formula & space group & case & theory & computed VBM–CBM gap [eV] & experiment \\
\hline
bismuth antimonate (BiSbO$_{4}$) & Cmmm & ε_[010] = +1.6%, uniaxial & RPBE+D3 & 0.82 & - \\
CdMg$_{4}$Se$_{5}$ & I$\bar{4}$m2 & - & mBJ & 3.18 & - \\
MgHgSe$_{2}$ & R3m & +1.6% biaxial strain parallel to (0001) & HSE06@PBE & 0.90 & - \\
Al$_{4}$O$_{5}$ & Cmcm & at p = 2.5 GPa & HSE06@PBE & 1.75 & - \\
lead zirconate titanate 50/50 (Pb$_{2}$ZrTiO$_{6}$) & R3m & - & PBE & 2.59 & - \\
SrCaHf$_{2}$O$_{6}$ & P4/mmm & at p = 12 GPa & HSE06@PBE & 5.64 & - \\
Ge$_{2}$HfSnO$_{6}$ & I4mm & at p = 6 GPa & MS2 & 1.64 & - \\
Ga$_{2}$TeSe & P$\bar{6}$m2 & at p = 3 GPa & HSE06@PBE & 0.80 & GaTe0.5Se0.5 (alloy, monoclinic, C2/m): band gap 1.8 eV (nanostructure, photoluminescence) \\
Sn$_{2}$Ge$_{2}$SSe$_{3}$ & Pm & at p = 4 GPa & PBEsol0 & 1.32 & - \\
ZnCd3S4 & Cm & P1 order with 46% unlike pairs & HSE06 & 2.41 & - \\
CuBiF$_{4}$ & R$\bar{3}$m & - & HSE03 & 2.35 & - \\
SrAl2TiO6 & P4/mmm & - & HSE03 & 1.03 & - \\
WCu5 & P6322 & - & PBE & 0.00 & - \\
GaAlAsSb & R3m & - & GW (G0W0 from PBE) & 0.94 & - \\
LaLuAl2O6 & P4/mmm & - & r2SCAN & 3.74 & - \\
AlBN$_{2}$ & P3m1 & -3% biaxial strain parallel to (0001) & WC & 3.23 & - \\
Ti$_{7}$NiSi$_{8}$ & Cm & -1.5% biaxial strain parallel to (001) & rVV10 & 0.00 & - \\
fluorite calcium difluoride & - & - & PBEsol & 7.30 & band gap 11.92 eV \\
TiMo$_{2}$N$_{3}$ & P$\bar{3}$m1 & - & BLYP & 0.00 & - \\
Hf$_{2}$Se$_{3}$Te & P$\bar{3}$m1 & P$\bar{3}$m1 chemical order, 25% hetero-pairs & rev-vdW-DF2 & 0.00 & - \\
Mg$_{3}$ZnO$_{4}$ & Cmmm & - & LDA & 3.36 & - \\
bismuth vanadium tetraoxide (BiVO$_{4}$) & P4/nbm & ε_[100] = +2.4%, uniaxial & vdW-DF & 1.45 & - \\
LiCuIn$_{2}$Se$_{4}$ & I$\bar{4}$ & -1% biaxial strain parallel to (001) & MS2 & 0.74 & unstrained LiCuIn2Se4 (alloy, I-42d): band gap 1.5 eV \\
YSc2InN4 & Pmm2 & +2% biaxial strain in the (001) plane, other dimensions held & rSCAN & 1.15 & - \\
cubic PbTiO3 & Pm-3m & - & HSE06 & 2.72 & - \\
Al$_{3}$InN$_{4}$ & Cm & +1.5% [010] uniaxial strain, lateral dimensions fixed & LDA & 2.25 & - \\
AuGaSeTe & R3m & +0.5% biaxial strain parallel to (0001) & PBEsol & 0.00 & - \\
Pb2SnTiO6 & R3m & - & HSEsol & 4.07 & - \\
tin(II) oxide (SnO) & Cmc2$_{1}$ & - & HSE06@PBE & 2.09 & SnO (P4/nmm): band gap 0.7 eV (indirect, approximate) \\
Hf3ZrCN3 & R3m & +1% uniaxial strain along [0001], other dimensions held & PBE & 0.00 & - \\
rock-salt magnesium monosulfide & Fm$\bar{3}$m & - & GW (G0W0 from PBE) & 4.12 & - \\
La$_{2}$CoCuSb$_{4}$ & P$\bar{4}$m2 & +1.5% biaxial (001) strain at constant perpendicular cell length & WC & 0.00 & - \\